At the GGA-PBEsol level, ScFe2GeC (space group Cmcm) (remark: the magnetic order is undecided) shows a largest atomic moment of 0.53 μB, a magnetisation of 0.00 T, a size of the spin polarisation at Fermi level of 0.00 % and a lead of parallel spins over the best other order of -3 meV per magnetic atom.

According to HSE06 hybrid DFT, monoclinic Na2WTcO6 (space group P21/c) has a formation energy of -1.96 eV/atom.

According to DFT-LDA, hexagonal barium sulphate (space group P6222) (compare: structure) has a volume in LDA of 18.37 Å³ per atom and a formation energy in LDA of -2.545 eV per atom. When BaSO4 (Pnma) is measured, the volume is 14.46 Å³/atom (diffraction) and the formation enthalpy is -1473.2 kJ/mol, or -2.5448 eV/atom (298 K).

According to r2SCAN meta-GGA, monoclinic In3B4 (space group C2/m) has a formation energy of 0.04 eV/atom.

According to r2SCAN meta-GGA, cubic MnNi6Ge (space group Fm-3m) has a formation energy of -0.20 eV/atom.

At the r2SCAN meta-GGA level, hexagonal HfCr4C5 (space group P63/mmc) shows a volume of 9.1 Å³/atom.

According to r²SCAN+U, the (2 1 -1) monoclinic La2CuAlO6 surface (space group P21/c) has a surface energy of 1.29 J/m2.

According to HSE06 hybrid DFT, infinite-layer CaCuO2 has a calculated least direct gap of 3.08 eV, a density of 4.79 g/cm³ and an energy above competing phases of 15 meV/atom.

According to r2SCAN meta-GGA, TiNiSi-type MnNiSi has a largest atomic moment of 3.17 μB, a magnetisation of 0.99 T, a size of the spin polarisation at Fermi level of 13 % and a lead of parallel spins over the best other order of 53 meV per magnetic atom. Measurements on it find a saturation moment per atom of 0.773 μB (300 K, at 20 kOe).

At the r²SCAN+rVV10 level, tetragonal Cu3CdAs4 (space group I-42m) shows a volume of 20.8 Å³/atom.

According to HSE06 hybrid DFT, Nd3TiSb5 (space group P63/mcm) (remark: 4f levels left out) has a calculated band gap of 0.00 eV.

At the r2SCAN meta-GGA level, La2V2Ge3 (space group Pm) shows a formation energy of -0.68 eV/atom.

According to r2SCAN meta-GGA, MoGaB (space group Cmcm) has a density of 8.42 g/cm³, an energy above competing phases of 43 meV/atom, a cohesive energy of 5.20 eV/atom and a states at Fermi level of 0.23 per eV per atom.

According to r2SCAN meta-GGA, Rh2Sn6Ge (space group P63/mmc) has a density of 7.76 g/cm³, an energy above competing phases of 128 meV/atom, a cohesive energy of 3.96 eV/atom and a states at Fermi level of 0.46 per eV per atom.

At the GGA-PBEsol level, the (1 1 0) tetragonal CrCoAl2 surface (space group P4/mmm) shows a work function of 4.65 eV.

At the r2SCAN meta-GGA level, rhombohedral HfVF6 (space group R-3) shows a volume of 16.2 Å³/atom. In the lab, HfVF6 (Fm-3m) shows a volume of 16.25 Å³/atom (diffraction).